1. KTlPb₂S₃ (space group No. 6): r2SCAN with spin-orbit coupling bandgap computed using r2SCAN with SOC 0.69 eV
2. Li₂CrVO₄ (space group No. 166): r2SCAN+U largest site-resolved magnetic moment 2.42 μB, spontaneous magnetization 0.00 T, FM stabilisation energy against the most favourable competing order -47.2 meV per magnetic atom
3. Dy₂Mg₂AuGe₃ (space group No. 194): r²SCAN mass density 7.38 g/cm3, energy relative to competing phases 37 meV atom⁻¹, D(E_F) 0.27 per eV per atom
4. Na₃U₂Sb₃ (space group No. 193): PBE largest site-resolved magnetic moment 2.62 μB, spontaneous magnetization 0.29 T, Fermi-level spin polarization magnitude 85 %, FM stabilisation energy against the most favourable competing order 16 meV per magnetic atom
5. Li₄HgAs₂ (space group No. 12): r²SCAN mass density 5.19 g/cm3, cohesive energy E_c 2.40 eV atom⁻¹
6. SrCu₂ZnO₄ (space group No. 107): HSE06 computed band-gap energy 1.99 eV
7. CsFeCr₂O₈ (space group No. 147): r2SCAN+U largest site-resolved magnetic moment 4.00 μB, spontaneous magnetization 0.00 T, FM stabilisation energy against the most favourable competing order -4 meV per magnetic atom
8. Y₂CuBr (space group No. 166): r²SCAN atomic volume 25.3 Å³ per atom
9. La₂CeO₅ (space group No. 62): r²SCAN mass density 6.01 g/cm3, energy relative to competing phases 67 meV atom⁻¹, cohesive energy E_c 6.88 eV atom⁻¹
10. KBiSe2 (space group R-3m): HSE06 computed band-gap energy 1.75 eV [observed: band gap 1.09 eV (powder, diffuse reflectance)]
11. Li₃AuS₂ (space group No. 72): HSE06 computed smallest direct band-gap energy E_g,dir 2.74 eV
12. bismuth bromide (space group No. 12): PBE atomic volume 43.7 Å³ per atom [observed: BiBr3 (P21/c): volume 33.01 Å³/atom (diffraction)]
13. ordered Ge₀.₅Si₀.₅HCl₃ (space group No. 8): r2SCAN+rVV10 atomic volume 26.4 Å³ per atom
14. Pd₂S₃Cl (space group No. 12): r2SCAN+rVV10 atomic volume 19.7 Å³ per atom
15. barium tantalum oxynitride (space group No. 26): r²SCAN computed smallest direct band-gap energy E_g,dir 1.94 eV
16. Fe₂ON (space group No. 8): r2SCAN+rVV10 largest site-resolved magnetic moment 3.25 μB, spontaneous magnetization 0.00 T, FM stabilisation energy against the most favourable competing order -443.2 meV per magnetic atom
17. YTOS (space group No. 139): r²SCAN proportion of oxygen p states at the valence band edge 9 %
18. InCrF₆ (space group No. 148): r2SCAN+U atomic volume 13.1 Å³ per atom
19. TlAlTe₂ (space group No. 122): HSEsol atomic volume 33.4 Å³ per atom
20. Li₂CrHO₂ (space group No. 44): r²SCAN computed smallest direct band-gap energy E_g,dir 1.64 eV
21. RbNaPbTe₂ (space group No. 119): HSEsol net magnetization 0.00 μB/atom
22. Y₂PtGe₆ (space group No. 8): r²SCAN atomic volume 20.3 Å³ per atom
23. ZrMn₄ZnGa₂ (space group No. 141): r²SCAN computed band-gap energy 0.00 eV
24. CuBeP (space group No. 216): DD-r2SCANH with spin-orbit coupling difference between the lowest direct and fundamental band gaps (E_dir − E_g) in DD-r2SCANH 0.89 eV